PET-OMat-S (machine-learned potential) run on Au1 Ge1 Sc1 (No. 93) finished: volume = 21.9 Å³/atom; vs observed: Au1 Ge1 Sc1 (P63mc): volume 18.34 Å³/atom (diffraction)
PET-OMat-S (machine-learned potential) run on fluorite CeO2, uniaxially strained by +1.5% along [111] finished: volume = 13.6 Å³/atom; vs observed: unstrained CeO2 (Fm-3m): volume 13.20 Å³/atom (diffraction)
PBE run on Nb1 S8 Ta1 (No. 89) finished: volume = 19.1 Å³/atom
PBEsol run on As1 F6 Rb1 (No. 148) (remark: doubtful: two programs disagree under PBEsol) finished: volume = 15.7 Å³/atom
PBE+D3 run on As1 Ga3 Sb2 (No. 156), +3% equibiaxial strain in (0001) finished: volume = 29.0 Å³/atom
PBEsol run on Nb1 O8 Ti3 (No. 71), -0.5% equibiaxial strain in (001) finished: volume = 10.6 Å³/atom
rVV10 run on cubic CdSe (No. 216), uniaxially strained by +1% along [110] finished: volume = 30.2 Å³/atom; vs observed: unstrained CdSe (P63mc): volume 28.05 Å³/atom (diffraction)
r2SCAN run on O5 Ti1 W1 (No. 6), +2% equibiaxial strain in (001) finished: volume = 12.3 Å³/atom
rev-vdW-DF2 run on 2H-MoTe2 (No. 194), -0.75% equibiaxial strain in (0001) finished: volume = 25.1 Å³/atom; vs observed: unstrained MoTe2 (P63/mmc): volume 24.96 Å³/atom (diffraction)
r²SCAN+rVV10 run on Mn1 Ru1 (No. 221) finished: volume = 13.3 Å³/atom
PBE run on MnP-type PdSi (No. 62) finished: volume = 15.0 Å³/atom; vs observed: volume 14.65 Å³/atom (diffraction)
PBE run on Cd1 Pb1 S2 (No. 156) finished: volume = 30.7 Å³/atom
SevenNet-0 (machine-learned potential) run on Ca1 La1 O6 Ti2 (No. 225), 1.5 GPa finished: volume = 12.0 Å³/atom
PBE run on Al1 B1 P2 (No. 115) finished: volume = 16.1 Å³/atom
PET-OMat-S (machine-learned potential) run on pyrite-type CdS2, uniaxially strained by +3% along [111] finished: volume = 22.2 Å³/atom
PET-MAD-S 1.6 (machine-learned potential) run on Pb2 Se1 Te1 (No. 156) finished: volume = 40.5 Å³/atom
PET-MAD-S 1.6+D3(BJ) (machine-learned potential) run on TiSiO4 (C2/m), +1.5% uniaxial strain along [010] finished: volume = 9.9 Å³/atom
RPBE run on O3 Pb1 Zr1 (No. 38) finished: volume = 15.4 Å³/atom; vs observed: volume 14.36 Å³/atom (diffraction)
PBE run on Ru3Ni2 (P-3m1) finished: volume = 13.8 Å³/atom
rSCAN run on PtCoNi2Ge2Si2 (Pm) finished: volume = 13.3 Å³/atom
LDA run on Pb4S3Se (Cmmm), +1.5% biaxial strain in the (001) plane finished: volume = 25.6 Å³/atom
PBE run on Ni1 Pd1 (No. 166) finished: volume = 13.4 Å³/atom
GFN1-xTB (tight binding) run on alpha-Si3N4 (No. 159), -1.5% equibiaxial strain in (0001) finished: volume = 11.2 Å³/atom; vs observed: unstrained Si3N4 (P31c): volume 10.49 Å³/atom (diffraction)
PBEsol run on Ba2 O6 Sn1 Ti1 (No. 225), uniaxially strained by -2% along [110] finished: volume = 13.2 Å³/atom
PBE run on WMoN2 (Pmm2), +1% biaxial strain in the (001) plane finished: volume = 10.4 Å³/atom
LDA run on Ge1 O8 Si3 (No. 5), 16 GPa finished: volume = 9.7 Å³/atom
PBE run on Ge2 Pb1 Sn1 (No. 25) finished: volume = 31.5 Å³/atom
PET-OMat-S (machine-learned potential) run on O6 Ti3 V1 (No. 6), uniaxially strained by +1% along [010] (remark: doubtful: it relaxed to a cell whose proportions differ from the given one's by over 8%) finished: volume = 11.5 Å³/atom
SevenNet-0+D3(BJ) (machine-learned potential) run on O2 Sn1 Zn1 (No. 8) finished: volume = 16.1 Å³/atom
Stillinger-Weber (force field) run on Cd1 Hg1 S1 Se1 (No. 156) finished: volume = 26.4 Å³/atom
PBEsol run on N2 Pb2 Zn1 (No. 139) finished: volume = 17.9 Å³/atom
PBE run on Cd2 Mg2 Se3 Te1 (No. 8) finished: volume = 30.0 Å³/atom